DFT results

Formula, Symmetry, Case, experiment, Functional, Remark, Result
MnFe, P4/mmm, -, -, PET-OMAD-S (machine-learned potential), -, Hill-averaged shear modulus GH 154.7 GPa; VRH Young's modulus 391.8 GPa; highest Γ-point phonon frequency of the simulation cell 219.5 cm-1; alloy formation energy referenced to the Fm-3m phases of iron and manganese -35.89 meV per atom; Hill-averaged Poisson ratio 0.266; longitudinal wave velocity of the polycrystalline aggregate 7.296 km s⁻¹
Hf-Mo-Tl-In compound Hf6Mo3TlIn2, No. 65, -, -, PBEsol, -, longitudinal wave velocity of the polycrystalline aggregate 4.055 km s⁻¹; aggregate shear-wave velocity VS 2.103 km s⁻¹; Debye temperature from elastic wave velocities 260.2 K
ZnNi4AlP, P4/mmm, -, -, HISS, -, electronic DOS in a window of about ±0.2 eV centered on the Fermi energy 0.486 states/eV per atom
Y-Pd compound YPd, No. 63, +2.4% uniaxial deformation along [010], -, HSE06, doubtful, E_strained − E_unstrained 2.901 meV per atom
Eu2Pd3, Immm, -, -, MACE-MPA-0 (machine-learned potential), -, compression modulus 65 GPa
iron bromide (FeBr4), No. 65, -, -, r²SCANh, -, maximum spin magnetic moment on a single atom 2.552 μ_B
AgInTe2, I-42d, -, "formation enthalpy = -0.2982 eV/atom (powder, 298 K, solid-state EMF at 420-489 K)", PET-OMAD-S (machine-learned potential), -, formation energy per atom -0.2 eV/atom
InGaPSb, P3m1, +2.25% shear strain between [0001] and [1-100], -, r2SCAN, -, theoretical smallest direct gap 0.286 eV
Ta-Cu-Ir-Al compound TaCuIrAl, No. 47, -, -, PBEsol, -, electronic DOS in a window of about ±0.2 eV centered on the Fermi energy 0.541 states/eV per atom; mean magnitude of the group velocity on the Fermi surface 5.366 10⁵ m/s
Sc-Co-In compound ScCo2In, No. 225, -, -, MS2, -, formation energy per atom -0.3 eV/atom
Hf-Rh-Pt compound HfRhPt, No. 194, -, -, revTPSS, -, formation energy per atom -0.9 eV/atom
mercury zinc telluride (HgZnTe2), No. 115, +3% equibiaxial strain in (001), -, Stillinger-Weber (force field), -, E_strained − E_unstrained 10.64 meV per atom; ⟨σ∥⟩ (tension positive) 1.802 GPa
PtTa2S4Se2, No. 12, -, -, rVV10, without LO-TO splitting, highest-frequency Γ mode without LO–TO splitting 353 cm-1
cotunnite-type lead(II) fluoride, -, -, -, HSE06, doubtful: it includes the strain energy of another functional's geometry, ΔE vs. fluorite phase 21.83 meV per atom
InBPAs, No. 25, -, -, r2SCAN, without LO-TO splitting, highest-frequency Γ mode without LO–TO splitting 614 cm-1
zirconium niobium tungsten germanide (ZrNbW2Ge2), No. 99, -, -, HSEsol, -, theoretical bandgap energy 0.0 eV
bismuth oxide (Bi4O7), No. 2, -, -, r2SCAN, -, longest O bond length in the first coordination shell 2.660 Å
In2S2Te, No. 71, keeping the Lu2S2Te lattice, -, optB88-vdW, -, theoretical bandgap energy 0.0 eV
W-Fe compound WFe4, No. 139, -, -, PBEsol, -, atomic volume 12 Å³/atom
scandium zirconium tantalum oxide (ScZrTaO6), No. 102, -, -, r²SCAN+rVV10, -, electron band mass 1.46 m0
Pb2Ge3C, No. 8, -, -, PBEsol, -, electronic DOS in a window of about ±0.2 eV centered on the Fermi energy 0.150 states/eV per atom; Hill-averaged shear modulus GH 30.57 GPa; VRH Young's modulus 78.35 GPa; Hill-averaged Poisson ratio 0.281; longitudinal wave velocity of the polycrystalline aggregate 3.661 km s⁻¹; aggregate shear-wave velocity VS 2.019 km s⁻¹
magnesium zinc telluride (MgZn5Te6), No. 156, "+1.6% (10-10) biaxial strain, out-of-plane dimension fixed", -, r2SCAN, -, E_strained − E_unstrained 5.051 meV per atom; ⟨σ∥⟩ (tension positive) 1.659 GPa
Y-Sc-Hf-Ag compound Y3ScHf4Ag4, No. 8, -, -, PBEsol, -, electronic DOS in a window of about ±0.4 eV centered on the Fermi energy 0.848 states/eV per atom; highest Γ-point phonon frequency of the simulation cell 212.7 cm-1; enthalpy of mixing ΔH_mix from the Cmcm end members ScHfAg and YHfAg 7.601 meV per atom
zirconium tantalum nitride (Zr2TaN3), No. 71, -, -, HSE06, -, lowest zone-center optical phonon frequency (negative if imaginary) 58.99 cm-1